Calculated properties

compound	symmetry	system	functional	remark	result	expt.
Ni4InSb	Cmcm	point defect B(i)	r²SCAN	-	interstitial boron binding energy 0.34 eV; partial atomic volume of a single added B atom 9.9 Å^3; net cell magnetic moment change ΔM for one added B atom 0.00 Bohr magnetons	-
beta-BiNbO4	-	-	r²SCAN	-	ρ 7.36 g/cc; decomposition energy ΔEd (compound minus competing phases) 8 meV/atom; E_coh 5.64 eV/atom	BiNbO4 (phase not stated): density 7.297 g/cm³ (from XRD lattice parameters)
ilmenite-type ZnMnO3	-	-	r²SCAN+U+rVV10	-	magnetization M 0.60 μB/atom	-
LiAg7Rh8S16	Cm	-	r²SCANh	-	bandgap calculated with spin–orbit coupling (SOC) 1.55 eV; ρ 5.66 g/cc; decomposition energy ΔEd (compound minus competing phases) 20 meV/atom	-
ordered Rb0.5K1.5OsO3	P-3	-	r²SCAN	-	O vacancy formation energy E_vac at the surface 3.42 eV	-
MnTaO4	P2/c	-	HSE	-	calculated smallest direct gap 3.20 eV; ρ 7.64 g/cc; decomposition energy ΔEd (compound minus competing phases) 9 meV/atom	-
Hf2TaSi2	P4/mbm	(211) surface	r²SCAN	-	workfunction 4.07 eV	-
LaMgNi2	Pmma	-	GGA-PBEsol	-	ρ 6.17 g/cc; decomposition energy ΔEd (compound minus competing phases) 29 meV/atom; DOS at the Fermi level 0.74 per eV per atom	-
SrPd2Sb2(111)	P4/nmm	-	r²SCAN+rVV10	-	workfunction 4.07 eV	-
LaIr2O6	P-31m	(0001) surface	r²SCAN	on (0001), next to La and O	DFT-r2SCAN energy of side-by-side H2 dissociation products 0.32 eV	-
Gd2Rh2Pb(112)	Immm	sites: 1	RPA, on RPBE's structures	-	H adsorption energy (RPA) -0.61 eV	-
Zr12Nb4C15Cl	R3m	no spin	r²SCAN	-	V/N 12.9 Å³/atom	-
BaGa2SiS6	P1	-	r²SCAN	-	V/N 23.2 Å³/atom	-
Co2AsTe2	P63/mmc	-	GGA-PBEsol	-	formation energy per atom -0.27 eV/atom	-
Sr2PtZn3(111)	Fmmm	-	r²SCAN	on (111), C next to Sr and Zn, H to Pt	DFT-r2SCAN energy of side-by-side CH4 dissociation products 0.05 eV	-
SrRhO3	I4/mcm	-	r²SCAN	-	V/N 12.1 Å³/atom	-
Cs3LaV2O8(01-12)	P-3m1	-	r²SCAN	-	surface energy per unit area 0.39 J m⁻²	-
BaZnBi2	I4/mmm	-	r²SCAN+rVV10	-	V/N 31.8 Å³/atom	-
HfMoAl	Cmcm	(130) surface	r²SCAN	-	surface energy per unit area 2.26 J m⁻²	-
Pt2MnSi(130)	Cmcm	-	r²SCAN	-	workfunction 4.81 eV	-
Ga15NbSe40	P1	-	r²SCAN+rVV10	-	K0 19 GPa	-
Cu8InGa7O16	P1	gap: HSE06, wavelength: 589, thickness: 500	r²SCAN	-	calculated Kane energy parameter of the lowest vertical band-to-band transition 0.02 eV	-
LaPtSi2(131)	Cmcm	-	r²SCAN	-	workfunction 3.77 eV	-
KSr3Sn11ReO16	P1	-	r²SCAN	-	ρ 5.68 g/cc; E_coh 4.64 eV/atom	-
SmNb2N4	Cmcm	-	r²SCAN	-	V/N 12.0 Å³/atom	-
Nb4Fe4Si7	I4/mmm	-	r²SCAN	-	max. atomic moment 1.62 Bohr magnetons; μ0M 0.00 T; magnitude of the spin polarization at the Fermi level 0.00 %; ferromagnetic stabilization energy relative to the lowest competing magnetic order -23 meV per magnetic atom	-
LaNiSb(10-11)	P63/mmc	no spin	r²SCAN	-	surface energy per unit area 1.05 J m⁻²	-
Hg3SeS2	Cc	-	HSE	-	calculated smallest direct gap 0.15 eV; bandgap calculated with spin–orbit coupling (SOC) 0.11 eV; ρ 7.61 g/cc; decomposition energy ΔEd (compound minus competing phases) 3 meV/atom	-
CuCd2AlSe4	I-4	-	an optimally tuned hybrid with spin-orbit coupling	-	calculated Eg 2.15 eV	-
SrMo2O5(SeO3)2	P-1	-	HSE	-	V/N 16.0 Å³/atom	volume 14.75 Å³/atom (200 K, diffraction)
NiMnSiO4	Pnma	-	HSE	-	calculated Eg 4.23 eV	-
1T-MoS2	-	-	r²SCAN+D4	-	magnetization M 0.00 μB/atom	-